{"compound": "SrCa2NAs", "space_group": "P4/mmm", "method": "HSE12", "calculated electronic band gap [eV]": 1.34}
{"compound": "fluorite thoria", "method": "HSE06", "calculated electronic band gap [eV]": 6.16, "measured": "band gap 5.75 eV"}
{"compound": "CoNi5", "space_group": "P4/mmm", "system": "+1.6% uniaxial strain along [110], other dimensions held", "method": "mBEEF", "calculated electronic band gap [eV]": 0.00}
{"compound": "tetragonal PTO", "system": "+1.5% equibiaxial strain in (110)", "method": "HSE06", "remark": "doubtful: it relaxed to a cell whose proportions differ from the given one's by over 8%", "calculated electronic band gap [eV]": 3.20}
{"compound": "zinc-blende beryllium sulphide", "method": "GAM", "calculated electronic band gap [eV]": 3.75, "measured": "band gap 5.5 eV"}
{"compound": "cubic BaZrO3", "space_group": "Pm-3m", "system": "+2% uniaxial strain along [001]", "method": "GW (G0W0 from HSE06)", "calculated electronic band gap [eV]": 5.09, "measured": "unstrained BaZrO3 (cubic perovskite, Pm-3m): band gap 5.3 eV"}
{"compound": "CoPtF6", "space_group": "R-3", "method": "PBEsol+DMFT", "calculated electronic band gap [eV]": 2.80}
{"compound": "MgCd2Se3", "space_group": "P-3m1", "method": "r²SCAN+D3(BJ)", "calculated electronic band gap [eV]": 0.71}
{"compound": "LaPdCuZn", "space_group": "R3m", "system": "biaxially strained by -3.6% in the (11-20) plane, cell otherwise fixed", "method": "PBEsol", "calculated electronic band gap [eV]": 0.00}
{"compound": "PtPdIn", "space_group": "C2/m", "method": "HISS", "calculated electronic band gap [eV]": 0.00}
{"compound": "HfZrPtSe6", "space_group": "P3m1", "method": "vdW-DF-cx", "remark": "doubtful: the gap is so narrow that the bands may be crossed or inverted", "calculated electronic band gap [eV]": 0.07}
{"compound": "rhombohedral KNbO3", "space_group": "R3m", "system": "+1% biaxial strain in the (10-10) plane", "method": "RS-DDH", "calculated electronic band gap [eV]": 3.82}
{"compound": "ZrNbSe4", "space_group": "P2/m", "method": "HSE06", "calculated electronic band gap [eV]": 0.00}
{"compound": "CdZn3Se4", "space_group": "Pm", "method": "PBEsol", "calculated electronic band gap [eV]": 0.93, "measured": "CdZn3Se4 (alloy, F-43m): band gap 2.46 eV (film, 15 K, photoluminescence)"}
{"compound": "Rb2SeCl6", "space_group": "Fm-3m", "method": "r²SCAN+D3(BJ)", "calculated electronic band gap [eV]": 2.83}
{"compound": "SrCu2O2", "space_group": "I41/amd", "system": "+1.5% biaxial strain in the (001) plane", "method": "B3PW91", "calculated electronic band gap [eV]": 3.65, "measured": "SrCu2O2 (I41/amd): band gap 3.2 eV (p-type)"}
{"compound": "Cd4SnSe3Te2", "space_group": "R3m", "method": "PBEsol", "calculated electronic band gap [eV]": 0.00}
{"compound": "RbCdPBr3Cl3", "space_group": "P1", "method": "HSE06", "calculated electronic band gap [eV]": 3.68}
{"compound": "Zn3SeTe2", "space_group": "P3m1", "method": "sX-LDA", "calculated electronic band gap [eV]": 1.39}
{"compound": "BaSrO2", "space_group": "P4/mmm", "method": "HSE06", "calculated electronic band gap [eV]": 3.60}
{"compound": "Sr2YAgTe4", "space_group": "P2/m", "method": "HSE06", "calculated electronic band gap [eV]": 1.18}
{"compound": "YIn2ScO6", "space_group": "P1", "method": "M08-HX", "calculated electronic band gap [eV]": 6.95}
{"compound": "BaZnIn2Ge", "space_group": "Imm2", "method": "HSE06", "calculated electronic band gap [eV]": 0.00}
{"compound": "CdSiP2", "space_group": "I-42d", "system": "-1% biaxial strain in the (001) plane", "method": "rMGGAC", "calculated electronic band gap [eV]": 2.02, "measured": "unstrained CdSiP2 (I-42d): band gap 2.2 eV"}